Simulation summary

## WFeZn2 (P4/mmm)
PBEsol results
D(E) averaged from about 0.2 eV below to about 0.2 eV above EF: 0.484 states/eV per atom
mean magnitude of the group velocity on the Fermi surface: 4.661 10⁵ m/s
spin polarization near the Fermi level: -4.33 %
maximum site-projected spin moment: 2.504 μB

## FeCo9 (Amm2), under uniaxial strain of -2% in the [010] direction
EAM (force field) results
strain energy per atom: 2.228 meV atom⁻¹
applied uniaxial stress (σ > 0 for tension): -3.660 GPa

## Ni2SnBi (P-6m2), at 8 GPa
r2SCAN results
unit cell dimension a: 3.940 Å
cell length c: 15.15 Å
ρ_calc: 10.88 g/cm3
average nearest-neighbor distance ⟨dNN⟩: 2.540 Å
d_min(Sn–first shell): 2.560 Å
maximum distance from Sn to its first-shell neighbors: 2.607 Å

## AgInSb2 (P-6m2)
LDA results
remark: doubtful
D(E) averaged from about 0.2 eV below to about 0.2 eV above EF: 0.520 states/eV per atom

## TaSiC2 (P63mc), at 5 GPa
PBE results
D(E) averaged from about 0.2 eV below to about 0.2 eV above EF: 0.337 states/eV per atom

## Sr2ScNbO6 (I4/m), under uniaxial strain of +3% in the [100] direction
MACE-MPA-0+D3(BJ) (machine-learned potential) results
strain energy per atom: 7.141 meV atom⁻¹
applied uniaxial stress (σ > 0 for tension): 5.722 GPa

## zinc-blende SiGe
CHGNet 0.3.0 (machine-learned potential) results
remark: without LO-TO splitting
ω_max(Γ): 238 cm^-1
experimental value: Si0.5Ge0.5 (diamond-type random alloy, Fd-3m): highest zone-centre phonon 490 cm⁻¹ (film, 300 K, Raman scattering)

## Mg2Zn3O5 (R3m)
PBE results
hole effective mass mh* harmonically averaged over directions: 0.816 m_e

## zinc-blende GaBi
r2SCAN results
remark: without LO-TO splitting
ω_max(Γ): 182 cm^-1

## GaInSb2 (P3m1)
PET-MAD-S 1.6 (machine-learned potential) results
VRH shear modulus G: 24.62 GPa
modulus of elasticity (Hill average): 62.35 GPa
second-order elastic constant C11: 79.66 GPa
second-order elastic constant C12: 29.91 GPa
second-order elastic constant C13: 21.43 GPa
second-order elastic constant C33: 95.42 GPa

## zinc-blende CdTe
r2SCAN results
average volume per atom: 35 Å^3/atom
experimental value: volume 34.01 Å³/atom (diffraction)

## YScIn2N4 (R-3m)
PBEsol results
remark: without LO-TO splitting
ω_max(Γ): 578 cm^-1